{"formula": "LaF₂I", "sg": "R3̄m, no. 166", "xc": "PBEsol+D3", "computed smallest direct gap [eV]": 2.953}
{"formula": "Cs₂CoF₆", "sg": "Fm3̄m, no. 225", "xc": "DFT (PBEsol)", "remark": "doubtful", "volume [Å³/atom]": 19.0, "measured": "volume 19.68 Å³/atom (diffraction)"}
{"formula": "NdNi4Sn", "sg": "Cmmm", "xc": "r2SCAN meta-GGA", "magnetic moment [μB/atom]": 0.50}
{"formula": "Zn₂Hf₇O₁₆", "sg": "R3̄, no. 148", "xc": "SevenNet-0 (machine-learned potential)", "elastic constant C44 [GPa]": 83.23, "Poisson's ratio (Hill average)": 0.333, "longitudinal speed of sound in a polycrystal [km/s]": 5.500, "transverse speed of sound in a polycrystal [km/s]": 2.752, "elastic Debye temperature [K]": 401.3}
{"formula": "ZrIrCo₄", "sg": "F4̄3m, no. 216", "case": "+0.5% uniaxial strain along [001]", "xc": "DFT (PBEsol)", "volume [Å³/atom]": 12.5}
{"formula": "MnB₄", "sg": "Immm, no. 71", "xc": "PBEsol+DMFT", "largest lasting moment of a d shell in the paramagnet [μB]": 0.447, "largest instantaneous moment of a d shell [μB]": 1.796, "mass enhancement of the quasiparticles": 1.952}
{"formula": "Ba₂LaRuO₆", "sg": "R3̄, no. 148", "xc": "r2SCAN+SOC", "computed band gap [eV]": 0.96}
{"formula": "LaSeO", "sg": "Cmce", "xc": "AM05", "remark": "doubtful: it includes the strain energy of another functional's geometry", "formation energy [eV/atom]": -2.55}
{"formula": "Mo₃Ga₄", "sg": "Immm, no. 71", "xc": "PET-OMat-S (machine-learned potential)", "lowest optical phonon at the zone centre (negative if imaginary) [cm⁻¹]": -84.00}
{"formula": "Cu₂ZnSnS₄", "sg": "P4̄2m, no. 111", "xc": "DFT (PBEsol)", "formation energy [eV/atom]": -0.49, "measured": "Cu2ZnSnS4 (I-4): formation enthalpy -467.6 kJ/mol"}
{"formula": "RuAl3", "sg": "P63/mmc", "case": "-1% biaxial strain in the (11-20) plane", "xc": "MACE-MPA-0 (machine-learned potential)", "energy relative to the unstrained cell [meV/atom]": 2.665, "mean in-plane stress, positive in tension [GPa]": -2.885}
{"formula": "BaZrF₆", "sg": "Fm3̄m, no. 225", "xc": "PET-OMAD-S (machine-learned potential)", "volume [Å³/atom]": 24.2, "measured": "BaZrF6 (Cmme): volume 15.02 Å³/atom (293 K, diffraction)"}